Q: What does PET-OMAD-S (machine-learned potential) give for delafossite PdCoO2 [R-3m] (remark: without LO-TO splitting)?
A: The highest Γ-point phonon frequency is 690 cm⁻¹.
When it is measured, the highest zone-centre phonon is 730 cm⁻¹ (delafossite, single crystal).

Task: estimate the GGA-PBEsol result for Ti$_{4}$ZnCoN$_{2}$ [Amm2] ((010) biaxial strain, ε = -1.2%).
Answer: longest Ti–neighbour distance in the first coordination sphere 2.082 Å and out-of-plane strain ε$_{⊥}$ for the (010) orientation 0.685 %

Task: estimate the GGA-PBEsol result for AgCu [R$\bar{3}$m].
Answer: Debye temperature (elastic) 288.1 K

Q: What does mBEEF give for Mg3V2O8 [Cmce] (+1.2% uniaxial strain along [001])?
A: The calculated direct gap E$_{g}$,dir is 3.668 eV.
In experiments on unstrained Mg3V2O8 (Cmce), the optical gap is 3.85 eV (fundamental absorption boundary, optical absorption).